First-principles data

hcp Cd in No. 194, +1.5% biaxial strain in the (10-10) plane / DFT-PBEsol / λe-ph: 0.600 / electron mean free path λ (300 K): 12.40 nm [experiment: unstrained Cd (P63/mmc): electron–phonon coupling constant 0.38 (by McMillan's formula, inverted McMillan formula from Tc and the Debye temperature)]
Sc₂CuAu in No. 123 / DFT-PBEsol / DOS within ~0.4 eV of EF: 0.813 states/eV per atom / maximum zone-centre vibrational frequency of the computational cell: 251.1 1/cm
ordered W₀.₇₅Mo₀.₂₅ in No. 123 / DFT-PBEsol / average volume per atom: 15.6 Å³/atom
Au₃Pb in No. 221 / DFT-PBEsol / average volume per atom: 19.5 Å³/atom
RuO2 in P42/mnm, -0.5% uniaxial strain along [110] / DFT-PBE / average volume per atom: 10.6 Å³/atom [experiment: unstrained RuO2 (P42/mnm): volume 10.46 Å³/atom (diffraction)]
ordered Ga₀.₂₅Sc₀.₂₅Al₀.₅N in No. 166 / DFT-PBEsol / theoretical density: 5.008 g/cm3 / average nearest-neighbor distance: 2.082 Å / lattice parameter a: 2.979 Å / c: 29.07 Å / mean distance between the gallium site and the 6 closest atoms: 2.120 Å
zinc-blende HgTe / PET-OMAD-S (machine-learned potential) / Voigt–Reuss–Hill shear modulus: 8.69 GPa / E_VRH: 24.20 GPa / elastic constant C11: 42.45 GPa / elastic constant C12: 34.89 GPa / elastic constant C44: 15.02 GPa / Poisson's ratio (Hill): 0.392 [experiment: shear modulus 14.7 GPa, Young's modulus 39.4 GPa (290 K, Hill average from single-crystal stiffnesses), C11 54.1 GPa (300 K), C12 38.1 GPa (zincblende, 290 K), C44 22.2 GPa, Poisson's ratio 0.344 (isotropic average of measured elastic constants)]
CuAu-ordered In₀.₅Ga₀.₅P in No. 115, -2% biaxial strain in the (001) plane / AM05 / electron effective mass: 0.09 m₀ [experiment: In0.5Ga0.5P (alloy, F-43m): electron mass 0.092 m_e (film, optically detected cyclotron resonance)]